LC-ωPBE predicts that triclinic C5H6N2O4 (space group No. 2) has a computed band gap of 10.8 eV.

rev-vdW-DF2 gives tetragonal NiGeO2 (space group No. 129) an average DOS within approximately ±0.2 eV of the Fermi level of 0.195 states/eV per atom.

evGW@r²SCAN gives orthorhombic scandium oxyfluoride (space group No. 59) a computed band gap of 8.9 eV.

HSE06 gives tetragonal ZnAg2Mg (space group No. 123) a volume per atom of 17 Å³/atom. Experiment gives ZnAg2Mg (Fm-3m) a volume of 16.78 Å³/atom (diffraction).

OFR2 gives tetragonal IrCa2O4 (space group No. 139) (on the lattice of Sr2IrO4) an average DOS within approximately ±0.2 eV of the Fermi level of 0.562 states/eV per atom.

LDA predicts that BaYMn4P4 (space group P4/mmm) (at 1.5 GPa) has a magnetic moment per atom of 0.2 μB/atom.

r2SCAN predicts that tetragonal Pd5Ti3 (space group No. 123) (at 10 GPa) has an average DOS within approximately ±0.2 eV of the Fermi level of 0.600 states/eV per atom.

PBE+U predicts that orthorhombic WCoO3F2 (space group No. 63) has a lattice parameter along the a axis of 3.736 Å, a unit-cell edge length b of 10.19 Å and a unit-cell edge length c of 9.817 Å.

PBEsol predicts that triclinic Hf2In4SiO12 (space group No. 1) has a volume per atom of 12 Å³/atom.

BEEF-vdW gives Ta4Ir (space group I4/m) a volume per atom of 17 Å³/atom.

PBEsol gives BaAg2PbSSe3 (space group Cm) (on the lattice of BaAg2GeSSe3) a spectral reflectance at 589 nm of 28.10 %, a 589 nm refractive index of 2.969, an Im(ñ) at 589 nm of 0.874, a 193 nm refractive index of 1.470 and an Im(ñ) at 193 nm of 1.896.

vdW-DF2 predicts that hexagonal HfNi6Ge4 (space group No. 187) has a volume per atom of 15 Å³/atom.